[MS2] LuPtGe3 [#107], on the lattice of LaPtGe3: N(E) within ~0.2 eV of EF = 0.304 states/eV per atom
[PBEsol] Ni2CuIn [Pmmm]: calculated band gap = 0.0 eV
[PBEsol+DMFT] O1-NiO2 [P-3m1], +1.2% shear strain between [1-100] and [0001]: largest long-lived d-shell local moment in the paramagnetic state = 0.011 μ_B, largest instantaneous d-shell moment m_inst = 1.191 μ_B
[PBEsol] Hg7Se4Te3 [#160]: formation energy = -0.1 eV per atom
[PBEsol] GdGeO [C2/m]: VRH shear modulus G = 62.78 GPa, polycrystalline Young's modulus (Hill) = 155.9 GPa, ω_max(Γ) of the simulation cell = 471.2 cm-1, maximum local spin moment = 6.808 μ_B, νH = 0.242, longitudinal wave velocity of the polycrystalline aggregate = 4.918 km/s
[PBEsol] Hf2RhNiCu2Al2 [#115] (remark: without LO-TO splitting): top zone-centre optical mode = 290 cm-1
[optB88-vdW] Ta3Sn [#223], -3.6% biaxial strain in the (001) plane: N(E) within ~0.2 eV of EF = 1.001 states/eV per atom, E(ε) − E(0) = 52.17 meV atom⁻¹, mean in-plane stress σ∥ (positive = tensile) = -13.85 GPa
[PBEsol] In5NP3As [#44], -2% uniaxial strain along [100] (remark: without LO-TO splitting): top zone-centre optical mode = 403 cm-1
[PET-OMAD-S (machine-learned potential)] Ca2AuAs [#225]: longitudinal wave velocity of the polycrystalline aggregate = 3.834 km/s, aggregate shear-wave velocity VS = 2.191 km/s, Debye temperature from elastic constants = 255.5 K
[MACE-MPA-0 (machine-learned potential)] Sc4NSe3 [#65]: VRH shear modulus G = 58.59 GPa, polycrystalline Young's modulus (Hill) = 144.9 GPa, νH = 0.236, longitudinal wave velocity of the polycrystalline aggregate = 5.867 km/s, aggregate shear-wave velocity VS = 3.447 km/s, Debye temperature from elastic constants = 433.0 K
[LDA] Sr2CP2ClBr [#8] (remark: doubtful): CBM effective mass = 2.25 m_e
[HSEsol] GaIn4As3Bi2 [#160], on the lattice of GaIn4As3Sb2: calculated band gap = 0.0 eV
[LAK] L12 Mn3Pt [#221]: magnetic moment = 3.0 Bohr magnetons per atom
[PBEsol] BeZnSnPbBi4 [#82]: volume per atom = 33 Å^3/atom
[r2SCAN] Ti2Co2Cu [#71]: N(E) within ~0.2 eV of EF = 0.975 states/eV per atom
[r2SCAN] GaAl3N2P2 [#156], +1.5% biaxial strain in the (0001) plane: cell length a = 3.555 Å, lattice constant c = 11.44 Å, density ρ = 3.191 g cm⁻³, mean NN distance = 2.069 Å, shortest Ga–neighbor distance in the first coordination shell = 1.929 Å, maximum first-shell bond length around gallium = 2.115 Å
[PET-MAD-S 1.6 (machine-learned potential)] TlAgSe [#129]: C11 = 45.18 GPa, C12 = 16.33 GPa, C13 = 22.17 GPa, C33 = 25.62 GPa, C44 = -2.22 GPa
[r2SCAN] MgSi [#11]: volume per atom = 19 Å^3/atom
[RS-DDH] BaSrZnTeO6 [#8]: calculated band gap = 3.6 eV
[MACE-MPA-0 (machine-learned potential)] Ag2Fe2TeS3 [C2] (remark: not the ground state): frequency of the lowest Γ-point optical mode (negative values denote imaginary frequencies) = 16.15 cm-1
[PBEsol] BaAgZn2Ga [#44], at 4 GPa: volume per atom = 20 Å^3/atom
[SevenNet-l3i5+D3(BJ) (machine-learned potential)] strontium pyrotantalate (Sr2Ta2O7) [#63], +2.25% shear strain between [100] and [001]: E(ε) − E(0) = 2.048 meV atom⁻¹, tangential stress = 2.059 GPa
[PBEsol] Ga2AlP2As [#119] (remark: without LO-TO splitting): top zone-centre optical mode = 431 cm-1
[PET-OMat-S (machine-learned potential)] zinc carbodiimide (ZnCN2) [#166]: VRH shear modulus G = 31.56 GPa, polycrystalline Young's modulus (Hill) = 85.67 GPa, C11 = 126.1 GPa, C12 = 54.17 GPa, C13 = 70.63 GPa, C33 = 359.2 GPa
[r2SCAN] Zr4AsC2S [#187]: ρ(300 K) = 32 uOhm cm
[r2SCAN] LaCoNiP2 [#119], +2% biaxial strain in the (001) plane, other dimensions held: N(E) within ~0.2 eV of EF = 0.437 states/eV per atom, degree of spin polarisation around EF = 4.72 %, maximum local spin moment = 1.311 μ_B, E(ε) − E(0) = 11.20 meV atom⁻¹, mean in-plane stress σ∥ (positive = tensile) = 5.346 GPa
[r2SCAN] LaSc5O9 [#8]: shortest La–neighbor distance in the first coordination shell = 2.279 Å, maximum first-shell bond length around lanthanum = 2.571 Å
[HSE06] Mo2Rh [#139] (remark: doubtful: it includes the strain energy of another functional's geometry): formation energy = -0.1 eV per atom
[LDA] CsGeSbI6 [P312] (remark: doubtful: it relaxed to a cell whose proportions differ from the given one's by over 8%): calculated Eg^dir = 2.030 eV
[PBEsol] HfCu2Si2 [I4/mmm]: ρλ perpendicular to the c-axis = 19.51 10⁻¹⁶ Ω m², out-of-plane (c-axis) ρλ product = 25.71 10⁻¹⁶ Ω m², νH = 0.313, longitudinal wave velocity of the polycrystalline aggregate = 5.409 km/s, aggregate shear-wave velocity VS = 2.822 km/s, Debye temperature from elastic constants = 391.3 K
[SCAN0] MgZnSSe [Pmm2]: calculated band gap = 4.1 eV
[PBEsol+D3(BJ)] ZnSe [P42/mnm]: volume per atom = 23 Å^3/atom [measured: ZnSe (F-43m): volume = 22.76 Å³/atom (diffraction)]